r2SCAN meta-GGA predicts that C3V2Zr4 (space group #157) (in the unit cell of Nb4V2C3) has a mean nearest-neighbour (NN) spacing of 2.081 Å and an average of the 3 shortest interatomic distances from the Zr site of 2.236 Å. PET-OMAD-S (machine-learned potential) gives ScHf2Zr2 (space group C2/m) an isotropic aggregate V_S of 1.783 km s⁻¹ and a Debye temperature derived from elastic moduli of 213.3 K. SevenNet-0 (machine-learned potential) gives O3PtSr (space group #182) a VRH shear modulus G of 29.31 GPa, a Hill-averaged Young's modulus of 78.86 GPa, an elastic tensor component C11 of 108.3 GPa, an elastic tensor component C12 of 68.41 GPa, an elastic tensor component C13 of 60.06 GPa and an elastic tensor component C33 of 186.4 GPa. HSE06 hybrid DFT gives AgKSe (space group #129) (under +1.8% shear between [001] and [110]) a calculated bandgap energy of 1.37 eV. PBEsol0+SOC gives LiSc2NbO6 (space group R3) (+4.5% biaxial strain in the (0001) plane) a volume per atom of 12.0 Å³ per atom. HSE06+D3(BJ) predicts that CuTe2Y (space group #160) has a calculated bandgap energy of 0.91 eV. Measurements on CuTe2Y (low-temperature trigonal, P-3m1) find a band gap of 0.6 eV (ceramic). SevenNet-l3i5 (machine-learned potential) predicts that Br2ClRb3 (space group #63) (remark: without LO-TO splitting) has a top zone-centre optical mode of 105 cm⁻¹. r2SCAN meta-GGA gives CdMgSe6Zn4 (space group #25) a volume per atom of 24.3 Å³ per atom. DFT (PBEsol) predicts that Cu5Ag (space group P2/m) has a volume per atom of 12.2 Å³ per atom. WC predicts that HfZrB2 (space group Amm2) has a calculated bandgap energy of 0.00 eV. EAM (force field) gives PdTaTi2 (space group #123) a VRH shear modulus G of 39.41 GPa, a Hill-averaged Young's modulus of 108.5 GPa, an elastic tensor component C11 of 163.2 GPa, an elastic tensor component C12 of 137.1 GPa, an elastic tensor component C13 of 139.3 GPa and an elastic tensor component C33 of 161.5 GPa. rVV10 gives calcium perrhenate (CaRe2O8) (space group #164) (remark: without LO-TO splitting) a top zone-centre optical mode of 980 cm⁻¹.